First-principles data

| formula | symmetry | case | functional | calculated energy band gap [eV] | lab value |
|---|---|---|---|---|---|
| lanthanum yttrium oxide | P3m1, no. 156 | at 20 GPa | GGA-PBE | 4.2 | - |
| Mg$_{2}$GeHfO$_{6}$ | R3, no. 146 | - | PBE0@PBE | 6.6 | - |
| SnSi4Ge5 | Cm | -0.75% uniaxial strain along [010] | GGA-PBEsol | 0.2 | - |
| La$_{2}$YAl$_{3}$O$_{9}$ | Cmmm, no. 65 | at 3 GPa | PBE0@PBE | 5.7 | - |
| RbAlSiO$_{4}$ | P6$_{3}$, no. 173 | - | HSE06@PBE | 6.2 | - |
| antifluorite Na2Se | Fm-3m | -1% uniaxial strain along [001] | GW (G0W0 from PBE) | 3.5 | - |
| LiBiCl$_{4}$ | - | freestanding sheet, +0.75% biaxial strain in its plane | GGA-PBE | 2.9 | - |
| InGaAlN$_{3}$ | Imm2, no. 44 | +3.6% biaxial strain in the (001) plane, other dimensions held | HSE06@PBE | 1.9 | - |
| ordered BaZr$_{0.5}$Ti$_{0.5}$O$_{3}$ | P4/mmm, no. 123 | - | AM05 | 2.1 | BaZr0.5Ti0.5O3 (alloy, Pm-3m): band gap = 3.3 eV (diffuse reflectance) |
| D03 Fe$_{3}$Ge | - | - | LDA | 0.0 | - |
| Nowotny–Juza lithium zinc phosphide | - | +1.5% uniaxial strain along [110] | HSE06@PBE | 1.9 | unstrained LiZnP (half-Heusler, F-43m): band gap = 2.04 eV |
| ordered CdTe$_{0.5}$Se$_{0.5}$ | P$\bar{4}$m2, no. 115 | -1.5% biaxial strain in the (001) plane | HSE | 1.2 | - |